Simulation summary

DFT-LDA run on Cs1 Te2 Y1 (P63/mmc) finished: mean atomic volume = 36 Å³ per atom
mBEEF run on CuGaO2 (copper(I) gallium oxide) (I-42d) finished: mean atomic volume = 12 Å³ per atom; vs measured: CuGaO2 (R-3m): volume 11.32 Å³/atom (diffraction)
MS1 run on NaAu3ZrTe4 (P-43m) finished: mean atomic volume = 30 Å³ per atom
EAM (force field) run on Ni1 Pt1 (C2/m) finished: mean atomic volume = 13 Å³ per atom